Calculations on MoSiC2 [No. 156] with DFT (PBEsol) yield a volume of 11 Å³ per atom.
Calculations on B2 CuPd [No. 221] (+2% biaxial strain in the (001) plane) with SevenNet-0 (machine-learned potential) yield a volume of 14 Å³ per atom. In experiments on unstrained CuPd (Pm-3m), the volume is 13.34 Å³/atom (diffraction).
Calculations on HfTa2C2Si [No. 164] with MACE-MPA-0 (machine-learned potential) yield a volume of 14 Å³ per atom.
Calculations on Ba2CuWO6 [I4/mmm] with r2SCAN meta-GGA yield a volume of 14 Å³ per atom. Experimentally, Ba2CuWO6 (I4/m) has a volume of 13.37 Å³/atom (diffraction).
Calculations on HgPNI2 [No. 38] with rev-vdW-DF2 yield a volume of 31 Å³ per atom.
Calculations on B2NP [Amm2] with rVV10 yield a volume of 13 Å³ per atom.
With DFT (PBEsol), we obtain for Fe2Co5Ni [No. 123] a volume of 11 Å³ per atom.
Calculations on ordered Ga0.5Al0.5As0.5Sb0.5 [No. 25] with DFT-LDA yield a volume of 25 Å³ per atom.
With DFT (PBEsol), we obtain for YCl3 [No. 221] a volume of 36 Å³ per atom. In experiments on YCl3 (C2/m), the volume is 31.05 Å³/atom (diffraction).
Calculations on ordered Ga0.25Al0.75N [No. 215] with MACE-MPA-0 (machine-learned potential) yield a volume of 11 Å³ per atom.
With MEAM (force field), we obtain for Co5Cu [No. 164] (+0.8% biaxial strain in the (0001) plane) a volume of 11 Å³ per atom.
Calculations on Cs2SiF6 [No. 225] (+2% uniaxial strain along [111]) with DFT-LDA yield a volume of 18 Å³ per atom. In the lab, unstrained Cs2SiF6 (Fm-3m) shows a volume of 19.52 Å³/atom (diffraction).
With PET-MAD-S 1.6 (machine-learned potential), we obtain for anti-NiAs-type NbN a volume of 11 Å³ per atom. Experiment gives it a volume of 10.55 Å³/atom (diffraction).
Calculations on LiZnP [F-43m] with DFT (PBE) yield a volume of 16 Å³ per atom. Measurements on LiZnP (F-43m) find a volume of 16.08 Å³/atom (diffraction).
With MACE-MPA-0 (machine-learned potential), we obtain for Pb2TiRuO6 [Pmm2] (-1.6% biaxial strain in the (001) plane) a volume of 13 Å³ per atom.
With DFT-LDA, we obtain for InB2N3 [No. 42] a volume of 11 Å³ per atom.
With MACE-MPA-0 (machine-learned potential), we obtain for RuCoSi4 [R-3m] (at 1.5 GPa) (remark: doubtful: it relaxed to a cell whose proportions differ from the given one's by over 8%) a volume of 14 Å³ per atom.
With PET-OMat-S (machine-learned potential), we obtain for LiFePO4 [No. 62] (-2% biaxial strain in the (001) plane) (remark: not the ground state) a volume of 10 Å³ per atom. As measured, unstrained LiFePO4 (Pnma) has a volume of 10.41 Å³/atom (diffraction).
With DFT-LDA, we obtain for zinc-blende Si0.5Ge0.5 a volume of 21 Å³ per atom.
Calculations on rutile-type MoO2 with SevenNet-0 (machine-learned potential) (remark: doubtful: it relaxed to a cell whose proportions differ from the given one's by over 8%) yield a volume of 12 Å³ per atom. When MoO2 (P42/mnm) is measured, the volume is 11.02 Å³/atom (diffraction).
With r2SCAN meta-GGA, we obtain for ordered CaTi0.5Zr0.5O3 [No. 123] (at 4 GPa) a volume of 12 Å³ per atom.
Calculations on karrooite (MgTi2O5) [No. 63] (+1% biaxial strain in the (100) plane) with DFT (PBEsol) yield a volume of 11 Å³ per atom. In experiments on unstrained MgTi2O5 (Cmcm), the volume is 11.37 Å³/atom (diffraction).
Calculations on ordered W0.25Mo0.75S2 [No. 187] (-1.5% uniaxial strain along [11-20]) with GFN1-xTB (tight binding) (remark: doubtful: it relaxed to a cell whose proportions differ from the given one's by over 8%) yield a volume of 17 Å³ per atom.
Calculations on SrNiInF7 [No. 15] with PBE+U yield a volume of 14 Å³ per atom.